Crystal, Space group, Case, Method, Remark, Result, experiment
AlGa4P5, "I-4m2, tetragonal", -, PET-OMat-S (machine-learned potential), -, ΔE_f -0.46 eV/atom, -
2H-silicon, -, +1.5% shear deformation between [0001] and [1-100], HSE06, -, calculated band gap 0.94 eV, "unstrained Si (4-layer polytype, P63/mmc): band gap = 1.2 eV (optical transmission)"
As5B6Sb, "Pm, monoclinic", -, PET-OMat-S (machine-learned potential), -, elastic Debye temperature θ_D 601.3 K, -
AlTa5, "Cmmm, orthorhombic", +1.5% uniaxial deformation along [010], PBEsol, -, volume per atom 17.4 Å^3/atom, -
purple plague (AuAl2), -, +2% uniaxial deformation along [110], r²SCAN, -, volume per atom 18.2 Å^3/atom, unstrained AuAl2 (Fm-3m): volume = 18.00 Å³/atom (diffraction)
SiSn, "P6_3mc, hexagonal", -, r²SCAN, -, D_calc 4.484 g/cm³; mean nearest-neighbour (NN) spacing 2.600 Å; unit cell dimension a 4.238 Å; cell parameter along the c axis 6.990 Å; shortest Sn–X distance (X any atom) 2.600 Å, -
Li3NpO4, "Fmmm, orthorhombic", -, PBEsol+U, doubtful, calculated band gap 0.00 eV, -
LaRuC2, Cmcm, -, BEEF-vdW, -, volume per atom 14.5 Å^3/atom, -
Ag2AuSn4, "C2/m, monoclinic", +3% isotropic strain within the (001) plane, SCAN, -, DOS near E_F (about ±0.2 eV) 0.413 states/eV per atom, -
Fe2GeMnSi, "Pmm2, orthorhombic", -, PBEsol, -, DOS near E_F (about ±0.4 eV) 0.937 states/eV per atom; spin polarisation near the Fermi level -23.94 %; largest on-site spin moment 2.404 μB; energy per atom referenced to the P2/m atomic arrangement 0.829 meV per atom, -
BaIO6Rh, "P312, trigonal", -, MACE-MPA-0 (machine-learned potential), -, bulk modulus K 78 GPa, -
CHf2Rh6, "Fm-3m, cubic", -, r²SCAN, without LO-TO splitting, maximum zone-center phonon frequency (no LO-TO splitting) 576 cm^-1, -
Ga4SSe3, "P6_3mc, hexagonal", external pressure of 6 GPa, LDA, -, hole effective mass m_h* harmonically averaged over directions 0.219 m₀, -
MnFeIr2Co2Ga2, P-4m2, -, r²SCAN, -, total magnetic moment per atom 1.17 μB/atom, -
CrLa2MgO6, "R-3, rhombohedral", -, AM05, -, total magnetic moment per atom 0.20 μB/atom, -
Al3Mo2, "I4/mmm, tetragonal", external pressure of 1.5 GPa, r²SCAN, -, reflectance (589 nm) 55.19 %; refractive index at 589 nm 3.475; imaginary refractive index (589 nm) 3.315; refractive index at 193 nm 2.135; imaginary refractive index (193 nm) 2.903, -